With PBEsol, we obtain for HfSi2O6 (C222) (at 2 GPa) a V/N of 16.6 A^3/atom. Calculations on an isolated sheet of Cl<sub>6</sub>NiRu with MACE-MPA-0 (machine-learned potential) yield a wavenumber of the lowest-lying optical phonon at the Brillouin zone centre (negative if imaginary) of 97.55 1/cm. With r2SCAN+rVV10, we obtain for Hf<sub>5</sub>N<sub>8</sub>Si (F-43m, #216) a theoretical bandgap energy of 1.46 eV. With PBE, we obtain for C<sub>4</sub>Co<sub>15</sub>Fe<sub>6</sub>Ho<sub>5</sub> (P6/mmm, #191) a formation enthalpy of -0.14 eV per atom. With PBE+D3(BJ), we obtain for ordered AlSe<sub>0.5</sub>S<sub>0.5</sub> (P-3m1, #164) (0% unlike-species pairs, P3m1 ordering) a V/N of 23.0 A^3/atom. With r2SCAN, we obtain for Si<sub>5</sub>Sn (P3m1, #156) (strained +1.2% in shear between [0001] and [11-20]) a wavenumber of the lowest-lying optical phonon at the Brillouin zone centre (negative if imaginary) of 72.00 1/cm. Calculations on diamond cubic Si (Fd-3m, #227) with GFN1-xTB (tight binding) (remark: without LO-TO splitting) yield a top zone-centre optical mode of 440 1/cm. In experiments on Si (Fd-3m), the highest zone-centre phonon is 520 cm⁻¹ (Raman scattering). With PBEsol, we obtain for AlMg<sub>2</sub>Mn<sub>3</sub>Se<sub>8</sub> (R-3m, #166) a V/N of 21.9 A^3/atom. Calculations on MoP<sub>3</sub>TaW (P3m1, #156) with PET-OMat-S (machine-learned potential) (remark: without LO-TO splitting) yield a top zone-centre optical mode of 430 1/cm. Calculations on ZrWSi2 (Pmmm) (at 3 GPa) with LDA yield a near-Fermi-level density of states (DOS, window half-width ≈ 0.2 eV) of 0.546 states/eV per atom and a mean Fermi velocity ⟨v<sub>F</sub>⟩ of 5.520 10⁵ m/s. With r2SCAN, we obtain for Ba3Cr2WO9 (P63/mmc) a maximum local spin moment of 2.770 Bohr magnetons. Calculations on Hg7SeSTe5 (Cm) (+1.5% biaxial strain in the (001) plane) with PET-OMAD-S (machine-learned potential) yield a strain energy per atom of 3.137 meV/atom and a mean biaxial stress (tension positive) of 1.019 GPa. Calculations on a sheet of Bi2Se2Te (-0.8% biaxial strain in its plane) with WC yield a theoretical bandgap energy of 1.18 eV. Calculations on monoclinic O<sub>2</sub>Zr with PET-OMAD-S (machine-learned potential) yield a V/N of 11.6 A^3/atom. Experiment gives it a volume of 11.70 Å³/atom (diffraction). With revPBE, we obtain for Mn<sub>3</sub>Sn (P6<sub>3</sub>/mmc, #194) (remark: doubtful: it includes the strain energy of another functional's geometry) a formation enthalpy of 0.17 eV per atom. With PBE, we obtain for ScTaMo2 (P2/m) a minimum first-shell coordination distance d<sub>min</sub> of Ta of 2.754 Å and a longest Ta–neighbour distance in the first coordination sphere of 3.298 Å. Calculations on N<sub>3</sub>NbTiV (C2/c, #15) with PBEsol (remark: doubtful: it includes the strain energy of another functional's geometry) yield a total-energy difference E − E(ordered Imm2) of -0.479 meV/atom. Calculations on Rh<sub>2</sub>Th (Fd-3m, #227) with SevenNet-0 (machine-learned potential) yield a longitudinal sound velocity v<sub>l</sub> (polycrystalline) of 3.711 km s⁻¹, a transverse elastic wave velocity in the polycrystal of 1.065 km s⁻¹ and a Debye temperature Θ<sub>D</sub> from the average sound velocity of 136.1 K. Calculations on Mg<sub>3</sub>Y (Fm-3m, #225) (pressure: 3 GPa) with PBEsol yield a theoretical bandgap energy of 0.00 eV. Calculations on ordered MgSn<sub>0.5</sub>Si<sub>0.5</sub>N<sub>2</sub> (C2, #5) (pressure: 4 GPa) with PBE (remark: doubtful) yield a directionally averaged hole effective mass (harmonic mean) of 4.045 m_0. With PBEsol+D3, we obtain for cubic AlP (+1.6% uniaxial deformation along [110], cell otherwise fixed) a strain energy per atom of 2.525 meV/atom and a uniaxial stress (tension positive) of 2.421 GPa. With PBE, we obtain for ordered Ba<sub>0.5</sub>Sr<sub>0.5</sub>TiO<sub>3</sub> (P4/mmm, #123) (pressure: 6 GPa) a theoretical bandgap energy of 1.81 eV. In experiments on Ba0.5Sr0.5TiO3 (alloy, Pm-3m), the optical gap is 3.2 eV (film, spin-coated at 8000 rpm on Si, annealed at 850 C, Tauc plot from reflectance). Calculations on Cs2Sn2Br3I3 (Pmmm) (+1.5% biaxial strain in the (001) plane, other dimensions held) with LDA yield a mean biaxial stress (tension positive) of 0.724 GPa. Calculations on SiC (P3m1) (+2.4% biaxial strain in the (10-10) plane) with PET-MAD-S 1.6 (machine-learned potential) yield a V/N of 10.8 A^3/atom. Experimentally, unstrained SiC (R3m) has a volume of 10.34 Å³/atom (diffraction). Calculations on Co (Fm-3m, #225) with r2SCAN yield a magnetization M of 1.83 μB per atom. As measured, Co (Fm-3m) has a saturation moment per atom of 1.753 μB (fcc, 0 K). Calculations on HfLaNaNbO<sub>6</sub> (F-43m, #216) with r2SCAN yield a theoretical bandgap energy of 0.00 eV. With LDA, we obtain for PbTiS3 (Pm-3m) a theoretical bandgap energy of 0.00 eV. With MACE-MPA-0 (machine-learned potential), we obtain for HfNbO8Ru2 (C2/m, #12) a wavenumber of the lowest-lying optical phonon at the Brillouin zone centre (negative if imaginary) of 38.08 1/cm. Calculations on Hf<sub>5</sub>Si<sub>8</sub>Ta<sub>3</sub> (Pmm2, #25) with PBE yield a calculated density of 10.03 g/cm^3, an average nearest-neighbor distance of 2.647 Å, a lattice parameter along the a axis of 3.765 Å, a unit-cell edge length b of 7.432 Å, a c-axis lattice parameter of 9.824 Å and an average distance from the Hf site to its 12 nearest neighbors of 2.989 Å. With rev-vdW-DF2, we obtain for ordered VW<sub>0.5</sub>Mo<sub>0.5</sub>S<sub>4</sub> (P-6m2, #187) ((0001) in-plane biaxial strain of -0.75%) a lattice parameter along the a axis of 3.141 Å, a c-axis lattice parameter of 24.26 Å, a calculated density of 5.113 g/cm^3, an average nearest-neighbor distance of 2.375 Å, a minimum first-shell coordination distance d<sub>min</sub> of V of 2.345 Å and a longest V–neighbour distance in the first coordination sphere of 2.346 Å. Calculations on Ni<sub>3</sub>Rb<sub>2</sub>S<sub>4</sub> (Fmmm, #69) (under uniaxial strain of -1.5% in the [010] direction) with PBEsol (remark: doubtful) yield an ε(0) of 10.1. Calculations on ordered Ga<sub>0.5</sub>Al<sub>0.5</sub>BP<sub>2</sub> (Pmm2, #25) with rVV10 yield a V/N of 20.3 A^3/atom.